WC run on ZnPb (space group Pm-3m, cubic), (110) facet, t_film = 7.8 Å finished: specific surface energy = 0.56 J/m^2
r2SCAN meta-GGA run on Sc5InN6 (space group C2/m), (100) surface, 14.3 Å film finished: ionization energy = 3.54 eV
DFT (PBEsol) run on HCdOCl (space group P63mc, hexagonal), neutral Cd-site vacancy, 32-site supercell finished: net μ_spin per cell = 2 μB, highest spin magnetic moment among all atomic sites = 0.156 μB
PET-MAD-S 1.6+D3(BJ) (machine-learned potential) run on ordered WSe1.5Te0.5 (space group C2/m, monoclinic) finished: lowest zone-centre optic mode frequency (negative when imaginary) = 16.63 cm⁻¹
HSEsol run on Y2Sc2InN5 (space group R3m, rhombohedral), neutral Sc on the Y site (site 2 of 2), 30-site supercell finished: computed widest DOS gap near the Fermi level E_F = 1.522 eV, computed HOMO-LUMO energy gap ΔE_HL = 1.522 eV
rigid-ion Morse (force field) run on ordered Zr0.5Ti0.5O2 (space group I-4m2, tetragonal), (100) facet, t_film = 5.8 Å finished: specific surface energy = 1.74 J/m^2
AM05 run on IrRhZnGe (space group F-43m), (110) surface, 8.6 Å film (remark: doubtful: it includes the strain energy of another functional's geometry) finished: specific surface energy = 1.46 J/m^2
SevenNet-0 (machine-learned potential) run on Sr2CuO3 (space group Immm, orthorhombic), (100) facet, t_film = 7.1 Å finished: specific surface energy = 1.06 J/m^2
r2SCAN meta-GGA run on Sn3SiGe8 (space group P31m, trigonal) finished: formation energy = 0.09 eV atom⁻¹
PBE+D3(BJ) run on TiSnS2Se2 (space group Cm, monoclinic), 2D slab, 2-layer slab finished: DOS at E_F = 0.200 states/eV per atom
PBEsol+D3 run on Ga5AlN6 (space group P3m1, trigonal), Si incorporated on the Ga sublattice (site 2 of 5), 20% Si substitution (remark: doubtful) finished: computed widest DOS gap near the Fermi level E_F = 1.732 eV
WC run on CoTc3 (space group Pm-3m, cubic) finished: atomic volume = 13.1 Å³/atom
PW91 run on Li2CuAlAs2 (space group R3m, rhombohedral) (remark: doubtful: it includes the strain energy of another functional's geometry) finished: formation energy = -0.48 eV atom⁻¹
DFT (PBE) run on orthorhombic BaH2 (remark: doubtful: it includes the strain energy of another functional's geometry) finished: formation energy = -0.49 eV atom⁻¹; vs observed: formation enthalpy = -41 kcal/mol (298 K)
PET-MAD-S 1.6 (machine-learned potential) run on TaNbW2Si8 (space group P-1, triclinic) finished: transverse wave speed c_T in a polycrystalline solid = 4.241 km/s, Debye temperature from elastic wave velocities = 577.6 K
PBE+D4 run on Bi2O2Te (space group I4/mmm, tetragonal), (101) facet, t_film = 3.8 Å finished: ionization energy = 4.54 eV
WC run on Hf2ZrS3Se3, neutral Zr-on-Hf antisite (next to 2 S and 4 Se) in a sheet, 27-atom cell finished: computed widest DOS gap near the Fermi level E_F = 0.675 eV, computed HOMO-LUMO energy gap ΔE_HL = 0.675 eV
PBE+D3(BJ) run on Hf2SSeTe2 (space group Cm, monoclinic), Br incorporated on the S sublattice (site 2 of 2), site fraction 1/4 finished: N(E) within ~0.4 eV of E_F = 0.240 states/eV per atom
DFT-LDA run on rock-salt TiC (remark: doubtful: it includes the strain energy of another functional's geometry) finished: formation energy = -0.90 eV atom⁻¹; vs observed: formation enthalpy = -0.956 eV/atom (298 K, composition TiC0.996, corrected with newer TiO2 formation heat, combustion calorimetry)
DFT (PBE) run on ZrSSe (space group P63mc), sheet, 4 layers (remark: doubtful) finished: electron affinity = 5.68 eV
HSE06@PBE run on β-Si3N4 (space group P63/m), (0001) surface, 7.3 Å film finished: computed E_g (direct) = 3.263 eV; vs observed: bulk Si3N4 (Fd-3m): band gap = 4.85 eV (powder, soft X-ray emission and absorption)
RPBE run on InGaAs2 (space group R3m), neutral As-on-In antisite (site 2 of 2), 32-atom cell (remark: doubtful) finished: net μ_spin per cell = 0.141 μB, highest spin magnetic moment among all atomic sites = 0.036 μB
PET-OMAD-S (machine-learned potential) run on In5N2P3 (space group Imm2) (remark: without LO-TO splitting) finished: highest Γ-point phonon frequency = 490 cm⁻¹
PBE+D3 run on ordered AlP0.6Sb0.4 (space group I-4m2, tetragonal), Zn incorporated on the Al sublattice (site 2 of 3), 10% Zn substitution finished: computed widest DOS gap near the Fermi level E_F = 0.760 eV, computed HOMO-LUMO energy gap ΔE_HL = 0.000 eV
DFT-LDA run on MnFeTe2 (space group P-3m1) (remark: doubtful: it includes the strain energy of another functional's geometry) finished: formation energy = 0.04 eV atom⁻¹
LDA+U run on VOCl (space group Pmmn, orthorhombic), +1.5% biaxial strain in the (001) plane finished: highest spin magnetic moment among all atomic sites = 1.568 μB; vs observed: unstrained VOCl (Pmmn): ordered moment = 1.3 μB (for V, 2 K, neutron powder diffraction)
DFT (PBEsol) run on NbN, (10-10)-oriented film, ca. 10 Å thick finished: lattice constant a = 2.958 Å, length of lattice vector b = 5.511 Å, average nearest-neighbor distance = 2.151 Å, geometric thickness (center to center of the outermost atoms) = 9.001 Å
DFT (PBEsol) run on FeNiB2 (space group P21/m, monoclinic), (010) facet, t_film = 7.5 Å (remark: doubtful) finished: electron affinity = 5.29 eV
DFT (PBE) run on half-Heusler MgAuSn, neutral Mg-site vacancy, 24-site supercell (remark: doubtful) finished: N(E) within ~0.4 eV of E_F = 0.379 states/eV per atom
PET-OMat-S+D3(BJ) (machine-learned potential) run on ordered In0.5Ga0.5Se (space group P-6m2, hexagonal), neutral Se on the Ga site, 32-atom simulation cell, with respect to the elemental phases finished: formation enthalpy = 2.05 eV
DFT-LDA run on GaAlAsSb (space group P3m1, trigonal), (11-20) facet, t_film = 4.1 Å finished: average nearest-neighbor distance = 2.433 Å, geometric slab thickness excluding atomic radii = 2.815 Å, shortest interatomic distance d_min = 2.387 Å
DFT (PBEsol) run on Hf2Ge (space group I4/mcm, tetragonal), neutral interstitial O, 24-site supercell finished: N(E) within ~0.4 eV of E_F = 0.430 states/eV per atom